{"formula": "AuAlO2", "sg": "R-3m", "case": "temperature: 300", "xc": "Boltzmann equation in r2SCAN", "Tr(κ_L)/3 at 300 K from DFT (r2SCAN) and the Boltzmann transport equation [W m⁻¹ K⁻¹]": 38.76, "lowest directional κ_L at 300 K (r2SCAN, phonon BTE) [W m⁻¹ K⁻¹]": 35.51, "max-to-min anisotropy ratio of the phonon thermal conductivity at 300 K from r²SCAN BTE calculations": 1.14, "mean phonon Γ/ω at 300 K (r2SCAN BTE) [%]": 0.79, "coherence fraction κ_C/(κ_P + κ_C) at 300 K from r2SCAN BTE calculations [%]": 0.39}
{"formula": "Cu2HgS2SiTe2", "sg": "C2", "xc": "Boltzmann equation in r2SCAN", "Tr(κ_L)/3 at 300 K from DFT (r2SCAN) and the Boltzmann transport equation [W m⁻¹ K⁻¹]": 1.39, "lowest directional κ_L at 300 K (r2SCAN, phonon BTE) [W m⁻¹ K⁻¹]": 1.07, "max-to-min anisotropy ratio of the phonon thermal conductivity at 300 K from r²SCAN BTE calculations": 1.48, "mean phonon Γ/ω at 300 K (r2SCAN BTE) [%]": 3.30, "coherence fraction κ_C/(κ_P + κ_C) at 300 K from r2SCAN BTE calculations [%]": 5.08}
{"formula": "Cu4MgZnGe2O8", "sg": "P2/m", "case": "temperature: 300", "xc": "Boltzmann equation in r2SCAN", "Tr(κ_L)/3 at 300 K from DFT (r2SCAN) and the Boltzmann transport equation [W m⁻¹ K⁻¹]": 15.04, "lowest directional κ_L at 300 K (r2SCAN, phonon BTE) [W m⁻¹ K⁻¹]": 10.79, "max-to-min anisotropy ratio of the phonon thermal conductivity at 300 K from r²SCAN BTE calculations": 2.13, "mean phonon Γ/ω at 300 K (r2SCAN BTE) [%]": 1.59, "coherence fraction κ_C/(κ_P + κ_C) at 300 K from r2SCAN BTE calculations [%]": 2.77}
{"formula": "ordered In0.5Al0.5P", "sg": "I-42d", "case": "temperature: 300", "xc": "Boltzmann equation in r2SCAN+rVV10", "Tr(κ_L)/3 at 300 K from DFT (r2SCAN) and the Boltzmann transport equation [W m⁻¹ K⁻¹]": 28.42, "lowest directional κ_L at 300 K (r2SCAN, phonon BTE) [W m⁻¹ K⁻¹]": 28.33, "max-to-min anisotropy ratio of the phonon thermal conductivity at 300 K from r²SCAN BTE calculations": 1.01, "mean phonon Γ/ω at 300 K (r2SCAN BTE) [%]": 0.58, "coherence fraction κ_C/(κ_P + κ_C) at 300 K from r2SCAN BTE calculations [%]": 0.54}
{"formula": "ZnSb2 (zinc antimonide)", "sg": "P21/c", "case": "temperature: 300", "xc": "Boltzmann equation in r2SCAN+rVV10", "Tr(κ_L)/3 at 300 K from DFT (r2SCAN) and the Boltzmann transport equation [W m⁻¹ K⁻¹]": 6.63, "lowest directional κ_L at 300 K (r2SCAN, phonon BTE) [W m⁻¹ K⁻¹]": 5.50, "max-to-min anisotropy ratio of the phonon thermal conductivity at 300 K from r²SCAN BTE calculations": 1.59, "mean phonon Γ/ω at 300 K (r2SCAN BTE) [%]": 1.00, "coherence fraction κ_C/(κ_P + κ_C) at 300 K from r2SCAN BTE calculations [%]": 2.00}
{"formula": "F2O10PbTa3TeTl", "sg": "P212121", "case": "temperature: 300", "xc": "Boltzmann equation in r2SCAN", "Tr(κ_L)/3 at 300 K from DFT (r2SCAN) and the Boltzmann transport equation [W m⁻¹ K⁻¹]": 0.69, "lowest directional κ_L at 300 K (r2SCAN, phonon BTE) [W m⁻¹ K⁻¹]": 0.62, "max-to-min anisotropy ratio of the phonon thermal conductivity at 300 K from r²SCAN BTE calculations": 1.22, "average frequency-normalised phonon broadening at 300 K at the r2SCAN level [%]": 5.5, "proportion of the phonon thermal conductivity due to interband tunnelling at 300 K in r2SCAN [%]": 76}
{"formula": "Cu2CoAlO4", "sg": "P-3m1", "case": "temperature: 300", "xc": "Boltzmann equation in r2SCAN", "Tr(κ_L)/3 at 300 K from DFT (r2SCAN) and the Boltzmann transport equation [W m⁻¹ K⁻¹]": 77.51, "smallest principal value of the lattice thermal conductivity tensor at 300 K calculated with the r²SCAN functional [W m⁻¹ K⁻¹]": 73.6, "max-to-min anisotropy ratio of the phonon thermal conductivity at 300 K from r²SCAN BTE calculations": 1.16, "mean phonon Γ/ω at 300 K (r2SCAN BTE) [%]": 1.31, "coherence fraction κ_C/(κ_P + κ_C) at 300 K from r2SCAN BTE calculations [%]": 0.24}
{"formula": "Hg2CdZnSe4 (mercury cadmium zinc selenide)", "sg": "P-42m", "case": "temperature: 300", "xc": "Boltzmann equation in r2SCAN+rVV10", "Tr(κ_L)/3 at 300 K from DFT (r2SCAN) and the Boltzmann transport equation [W m⁻¹ K⁻¹]": 0.73, "lowest directional κ_L at 300 K (r2SCAN, phonon BTE) [W m⁻¹ K⁻¹]": 0.55, "max-to-min anisotropy ratio of the phonon thermal conductivity at 300 K from r²SCAN BTE calculations": 1.51, "mean relative phonon linewidth at 300 K (dispersion-corrected r2SCAN) [%]": 5.5, "coherence fraction κ_C/(κ_P + κ_C) at 300 K from r2SCAN BTE calculations [%]": 14.93}
{"formula": "CsLuMg6S8 (cesium lutetium magnesium sulfide)", "sg": "R-3m", "case": "temperature: 300", "xc": "Boltzmann equation in r2SCAN", "Tr(κ_L)/3 at 300 K from DFT (r2SCAN) and the Boltzmann transport equation [W m⁻¹ K⁻¹]": 8.00, "smallest principal value of the lattice thermal conductivity tensor at 300 K calculated with the r²SCAN functional [W m⁻¹ K⁻¹]": 3.21, "maximum-to-minimum directional phonon thermal conductivity ratio at 300 K from the r²SCAN functional": 3.2, "average frequency-normalised phonon broadening at 300 K at the r2SCAN level [%]": 1.0, "coherence fraction κ_C/(κ_P + κ_C) at 300 K from r2SCAN BTE calculations [%]": 1.80}
{"formula": "PbGa2Al2O7", "sg": "C2/c", "case": "temperature: 300", "xc": "Boltzmann equation in r2SCAN", "Tr(κ_L)/3 at 300 K from DFT (r2SCAN) and the Boltzmann transport equation [W m⁻¹ K⁻¹]": 3.93, "lowest directional κ_L at 300 K (r2SCAN, phonon BTE) [W m⁻¹ K⁻¹]": 2.83, "max-to-min anisotropy ratio of the phonon thermal conductivity at 300 K from r²SCAN BTE calculations": 2.13, "average frequency-normalised phonon broadening at 300 K at the r2SCAN level [%]": 1.8, "proportion of the phonon thermal conductivity due to interband tunnelling at 300 K in r2SCAN [%]": 12}
{"formula": "CrNO2Ti", "sg": "Cc", "case": "temperature: 300", "xc": "Boltzmann equation in r2SCAN", "remark": "without scattering by spins", "Tr(κ_L)/3 at 300 K from DFT (r2SCAN) and the Boltzmann transport equation [W m⁻¹ K⁻¹]": 19.34, "lowest directional κ_L at 300 K (r2SCAN, phonon BTE) [W m⁻¹ K⁻¹]": 18.66, "max-to-min anisotropy ratio of the phonon thermal conductivity at 300 K from r²SCAN BTE calculations": 1.09}
{"formula": "zinc-blende cadmium selenide", "case": "temperature: 300", "xc": "Boltzmann equation in r2SCAN+rVV10", "Tr(κ_L)/3 at 300 K from DFT (r2SCAN) and the Boltzmann transport equation [W m⁻¹ K⁻¹]": 7.07, "lowest directional κ_L at 300 K (r2SCAN, phonon BTE) [W m⁻¹ K⁻¹]": 7.07, "max-to-min anisotropy ratio of the phonon thermal conductivity at 300 K from r²SCAN BTE calculations": 1.00, "mean relative phonon linewidth at 300 K (dispersion-corrected r2SCAN) [%]": 2.6, "coherence fraction κ_C/(κ_P + κ_C) at 300 K from r2SCAN BTE calculations [%]": 2.09, "observed": "CdSe (P63mc): thermal conductivity = 9 W/(m K) (295 K)"}